monoclinic HfVO4 in Pc | PBE (remark: doubtful) | mean density of states in a window of roughly ±0.4 eV centred on E_F 0.419 states/eV per atom | electron spin polarization in an energy window around E_F 97.58 %
trigonal lanthanum scandate (LaScO3) in P3m1, 8 GPa | revPBE | calculated lowest direct bandgap 3.969 eV; vs measured: LaScO3 (Pnma) at ambient pressure: band gap = 6.0 eV (onset of optical conductivity)
orthorhombic Pb2HfSnO6 in Pmm2, -1% (010) biaxial strain | r2SCAN | longest center-to-vertex distance in the Hf coordination polyhedron 2.125 Å | out-of-plane strain normal to (010) 0.745 %
rhombohedral Li2Co3VO8 in R-3m | r2SCAN | calculated lowest direct bandgap 0.563 eV
4H-Ag in P63/mmc, started as P63/mmc | rSCAN (remark: doubtful: it includes the strain energy of another functional's geometry) | energy relative to the face-centred cubic (fcc) structure 3.63 meV/atom
rhombohedral FeCo2Ni4 in R-3m | PBEsol | ΔH_f 0.01 eV/atom
tetragonal stannic oxide (SnO2) in P4_2/nmc | LDA+U | CBM effective mass 0.15 m₀; vs measured: SnO2 (P42/mnm): electron mass = 0.3 m_e (density-of-states)
tetragonal ordered GaP0.2As0.8 in I-4m2 | PBE | ΔH_f -0.36 eV/atom
orthorhombic ordered Mg0.75Zn0.25O in Cmmm, -1% (001) biaxial strain | HSE06@PBE | calculated electronic band gap 5.40 eV
monoclinic Al2B2N3P in Cm | r2SCAN | calculated lowest direct bandgap 1.975 eV
SmLa in R-3m | SevenNet-0 (machine-learned potential) | elastic-constant Debye temperature T_D 81.01 K
La2TiVO6 in Fm-3m | LDA | volume 11.3 Å^3/atom
hexagonal Cs3MnCo2F9 in P6_3/mmc | PBE+U | magnetization M 0.00 μB per atom
AgIn in P-3m1, +3% biaxial strain in the (0001) plane, other dimensions held | AM05 (remark: doubtful: the k-mesh, or the interpolation on it, may be too coarse) | mean density of states in a window of roughly ±0.2 eV centred on E_F 0.405 states/eV per atom | Fermi velocity averaged over the Fermi surface 8.819 10⁵ m/s
trigonal ordered ZnSe0.75Te0.25 in P3m1 | r2SCAN+D3(BJ)-ATM | ΔH_f -0.73 eV/atom
rhombohedral ordered Ge0.2Si0.8 in R3m, +2% (10-10) biaxial strain | PBEsol | calculated lowest direct bandgap 1.064 eV
Ga8Se5S3 in P3m1 | PET-OMat-S+D3(BJ) (machine-learned potential) | bulk modulus K 33 GPa
trigonal arsenic(III) iodide (AsI3) in P-31m | PET-OMAD-S+D3(BJ) (machine-learned potential) | bulk modulus K 18 GPa
Li2CuO2 in Imm2 | SevenNet-0 (machine-learned potential) | energy relative to the ordered Immm structure 128.6 meV/atom
Zn2SeS in P3m1, P3m1 order with 25% unlike pairs | PBEsol | calculated electronic band gap 1.39 eV
MnTe in P63/mmc, -1.5% biaxial strain in the (0001) plane | PBEsol | Fermi velocity averaged over the Fermi surface 3.078 10⁵ m/s | maximum site-projected spin moment 3.510 μB | elastic strain energy 2.719 meV/atom | mean in-plane stress σ_∥ (positive = tensile) -1.091 GPa; vs measured: MnTe (P63/mmc): ordered moment = 4.62 μB (for Mn, at 2 K, by neutron diffraction, on a single crystal)
zinc-blende cadmium(II) sulfide, +3% [001] uniaxial strain, lateral dimensions fixed | PBEsol (remark: without LO-TO splitting) | top zone-centre optical mode 225 cm⁻¹; vs measured: CdS (F-43m): highest zone-centre phonon = 246 cm⁻¹ (film, 4.1 nm, 100 K, in situ resonant Raman)
rhombohedral Fe4Pt in R-3m, constrained to the Fe4Co lattice | PBE | mean density of states in a window of roughly ±0.2 eV centred on E_F 0.897 states/eV per atom | electron spin polarization in an energy window around E_F -31.66 % | maximum site-projected spin moment 2.567 μB
LaOs2Si2 in I4/mmm | PBE | mean density of states in a window of roughly ±0.2 eV centred on E_F 0.517 states/eV per atom | Drude ħω_p (rms average over x, y and z) 4.175 eV | free-carrier plasma energy in the ab plane 3.439 eV | free-carrier plasma energy in the c direction 5.352 eV | directionally averaged resistivity–mean free path product 14.98 10⁻¹⁶ Ω m² | ρλ figure of merit for basal-plane transport 20.56 10⁻¹⁶ Ω m²